First-principles data

PET-MAD-S 1.6 (machine-learned potential) run on tetragonal GaInZn2Sr (No. 107) finished: Voigt–Reuss–Hill shear modulus = 22.41 GPa, aggregate Young's modulus Y (VRH) = 58.87 GPa, C11 = 92.14 GPa, C12 = 18.50 GPa, C13 = 42.46 GPa, C33 = 85.68 GPa
LDA run on tetragonal Al3P2Sb (No. 119) finished: heat of formation = -0.43 eV per atom
MACE-MPA-0+D3(BJ) (machine-learned potential) run on tetragonal Ca2NaAsO (No. 123) finished: Voigt–Reuss–Hill shear modulus = 43.02 GPa, aggregate Young's modulus Y (VRH) = 105.4 GPa, C11 = 128.8 GPa, C12 = 42.60 GPa, C13 = 26.60 GPa, C33 = 127.8 GPa
PBEsol run on monoclinic AlCoSi (No. 11) (remark: without LO-TO splitting) finished: highest-frequency Γ mode without LO–TO splitting = 459 cm-1
HSE06 run on triclinic VRbOBr3Cl (No. 1) finished: Voigt–Reuss–Hill shear modulus = 2.95 GPa, aggregate Young's modulus Y (VRH) = 7.39 GPa, frequency of the highest optical mode at Γ in the computed cell = 1116 cm-1, formation energy referenced to the C2 phases of RbVOBr4 and RbVOCl4 = -1.065 meV atom⁻¹, isotropic Poisson ratio (VRH) = 0.250, longitudinal sound speed in the polycrystalline material = 1.669 km/s
HSE06 run on rhombohedral ordered Mg0.2Cd0.8Se (No. 160), under biaxial strain of +1.2% in the (0001) plane finished: theoretical band gap E_g = 1.70 eV
PET-MAD-S 1.6 (machine-learned potential) run on orthorhombic Al6Ga3ZrHf2 (No. 69), under biaxial strain of +0.8% in the (001) plane (remark: without LO-TO splitting) finished: highest-frequency Γ mode without LO–TO splitting = 309 cm-1
r2SCAN run on monoclinic Ga2Cu2SO3 (No. 8), lattice fixed to that of Cu2In2SO3 finished: lowest optical phonon frequency at Γ (imaginary shown as negative) = -96.48 cm-1
SCAN+rVV10 run on rhombohedral AlGeP (No. 160) finished: cell volume per atom = 21.1 Å^3/atom
HSE06 run on tetragonal Bi3Cd4Cs (No. 123) finished: heat of formation = -0.20 eV per atom
PBEsol run on NiAuTe (F-43m) finished: average DOS within approximately ±0.2 eV of the Fermi level = 0.504 states/eV per atom, mean magnitude of the group velocity on the Fermi surface = 6.327 10⁵ m/s, Voigt–Reuss–Hill shear modulus = 12.48 GPa, aggregate Young's modulus Y (VRH) = 36.20 GPa, C11 = 143.5 GPa, C12 = 108.4 GPa
HISS run on orthorhombic CdS (No. 59) finished: theoretical minimum direct band gap = 2.658 eV; vs experiment: CdS (P63mc): band gap 2.5 eV
WC run on cubic MnTiBa2O6 (No. 225), lattice fixed to that of Ba2ZrMnO6 finished: magnetization M = 0.30 μB/atom
PBEsol run on tetragonal ZnMn2Au (No. 119) (remark: not the ground state; without LO-TO splitting) finished: highest-frequency Γ mode without LO–TO splitting = 254 cm-1
PBEsol run on trigonal ordered Ga0.5Al1.5NP (No. 156) finished: Voigt–Reuss–Hill shear modulus = 51.42 GPa, aggregate Young's modulus Y (VRH) = 134.1 GPa, C11 = 178.6 GPa, C12 = 71.79 GPa, C13 = 75.35 GPa, C33 = 234.4 GPa
r2SCAN run on orthorhombic PdNiV8 (No. 65) finished: cell volume per atom = 13.2 Å^3/atom
PBEsol run on Y2TeSe (R3m), -1.5% uniaxial strain along [11-20] finished: cell volume per atom = 25.3 Å^3/atom
PBEsol run on monoclinic AlAsO4 (No. 13) finished: electron effective mass = 0.35 mₑ
r2SCAN run on cubic InFeMn2 (No. 216) (remark: not the ground state) finished: average DOS within approximately ±0.2 eV of the Fermi level = 0.978 states/eV per atom, mean magnitude of the group velocity on the Fermi surface = 3.085 10⁵ m/s, spin polarisation in the vicinity of the Fermi level = -67.03 %, maximum spin magnetic moment on a single atom = 3.906 μB
GAM run on tetragonal Al2CuTi (No. 119) finished: cell volume per atom = 14.8 Å^3/atom
r2SCAN run on Sn4Se5 (I4/m), on the lattice of Sn4S5 finished: theoretical band gap E_g = 0.00 eV
PET-OMAD-S (machine-learned potential) run on trigonal PbMgSe2 (No. 164) finished: lowest optical phonon frequency at Γ (imaginary shown as negative) = 62.85 cm-1
r2SCAN run on K2ZnO2 (Ibam) finished: theoretical band gap E_g = 2.67 eV
HSE06 run on orthorhombic AlGa3N3Sb (No. 38) finished: heat of formation = -0.07 eV per atom